Simulation summary

r2SCAN predicts that Hf3NbMo2N6 (space group R3, rhombohedral) has a lattice constant a of 5.159 Å and a lattice constant c of 17.32 Å.
r2SCAN gives a Hf atom occupying a Nb lattice site (next to 3 C and 3 N) in Nb2MoCN2 (space group P3m1, trigonal) (1-in-8 replacement) a substitution energy of 0.04 eV.
In experiments on bulk Al2Cu (Al2Cu type, I4/mcm), the band gap is 0 eV (a metal, no gap). BEEF-vdW predicts that the (010) surface of Al2Cu (space group P21/m) (5.6 Å film) has a computed band gap of 0.00 eV.
BEEF-vdW predicts that a Zn atom occupying an Au lattice site (next to 7 In and 1 Sb) in Au3In4Sb2 (space group P3m1, trigonal) (1-in-12 replacement) has a density of states within about 0.4 eV of the Fermi level of 0.365 states/eV per atom.
MACE-MPA-0 (machine-learned potential) gives a neutral In vacancy (site 7 of 7) in In7GaP6As2 (space group Pm, monoclinic) (32-atom cell, chemical potentials of the pure elements) a defect formation energy of 2.41 eV.
When CoNi (alloy, Fm-3m) is measured, the saturation moment per atom is 1.235 μB (magnetic induction). PBEsol gives CoNi (space group P-6m2) a net moment of 1.14 μB/atom.
PBEsol gives Ti4CoNi3Si4 (space group Pm, monoclinic) a density of states within about 0.4 eV of the Fermi level of 0.660 states/eV per atom and an energy of mixing from TiCoSi and TiNiSi in the Pnma structure of 3.849 meV/atom.
HSE06 gives Na4H8InBO8Cl2 (space group P-4m2) a computed band gap of 5.47 eV.
EV93 gives a Br atom occupying an O lattice site (6-fold site) in T′-lanthanum cuprate (1-in-20 replacement) a density of states within about 0.4 eV of the Fermi level of 0.104 states/eV per atom.
HSE06 gives Zn2ZrF8 (space group C2/m) a lattice constant a of 9.486 Å, a lattice constant b of 7.026 Å, a lattice constant c of 4.316 Å, a density of 4.323 g/cm³, a mean distance to the nearest neighbour of 1.999 Å and a β of the conventional cell of 92.82 °.
r2SCAN gives a S atom occupying a Te lattice site (site 2 of 2) in Pd13Te3 (space group Fd-3m, cubic) (1-in-6 replacement) a lattice constant a of 12.72 Å, a mean distance from the doped site to its 8 nearest neighbours of 2.574 Å and a change in volume per atom of -1.457 %.
r2SCAN+rVV10 gives a (11-20)-oriented surface of Rb2LiCoCl6 (space group P-3m1, trigonal) (6.8 Å thick) a surface energy of 0.30 J/m2.